Computed values

Formula, Space group, Method, Result, measured
Ba2CaBi2, Cmc21, r2SCAN and r2SCAN+rVV10, n_a 2.939; refractive index for light polarized along the b axis 2.874; n_c 2.916, -
SrBr2·6H2O, P321, r2SCAN and r2SCAN+rVV10, n_o 1.598; n_c 1.551, "refractive index 1.576 (at 589 nm, in the basal plane, grain immersion in white light), refractive index 1.535 (single crystal, at 589 nm, along c)"
Y₃ScO₆, Cmc2₁, r2SCAN, n_a 1.994; refractive index for light polarized along the b axis 1.988; n_c 2.044, -
C₆H₁₅BrN₃NaO₃, P31c, r2SCAN and r2SCAN+rVV10, n_o 1.650; n_c 1.618, -
BaSrCa₂Sb₂O, I4mm, r2SCAN and r2SCAN+rVV10, n_o 2.829; n_c 2.649, -
RbLi(BH₄)₂, Cmc2₁, r2SCAN, n_a 1.569; refractive index for light polarized along the b axis 1.548; n_c 1.566, -
Rb₂S₃ (rubidium trisulfide), Cmc2₁, r2SCAN, n_a 2.080; refractive index for light polarized along the b axis 1.771; n_c 1.873, -
BaAg₂GeSe₂S₂, C2, r2SCAN, "index of refraction (polarization at polar angle 60° from z, azimuth 0° from x) 2.428; index of refraction (polarization at polar angle 30° from z, azimuth 180° from x) 2.586; refractive index for light polarized along the b axis 2.659", -
BaCaMgAsP, Cmc2₁, r2SCAN, n_a 2.783; refractive index for light polarized along the b axis 2.801; n_c 2.783, -
LaInTeO₆, P312, r2SCAN, n_o 1.945; n_c 1.873, -
HfZrO4, I41md, r2SCAN, n_o 2.083; n_c 2.210, -
δ-GaSe, P63mc, r2SCAN and r2SCAN+rVV10, n_o 2.719; n_c 2.384, "GaSe (phase not stated): refractive index 2.81 (single crystal, at 3391.3 nm, in the basal plane), refractive index 2.46 (single crystal, at 3000 nm, along c)"
NaH₆TeO₆F, R3, r2SCAN, n_o 1.587; n_c 1.614, -
Ca₂GaAlO₅, Ima2, r2SCAN, n_a 1.884; refractive index for light polarized along the b axis 1.829; n_c 1.834, -
Ca₂MgSb₂, Cmc2₁, r2SCAN, n_a 3.048; refractive index for light polarized along the b axis 3.060; n_c 3.009, -
Sr₃Al₃Ge₂SbO₁₄, P321, r2SCAN, n_o 1.744; n_c 1.755, -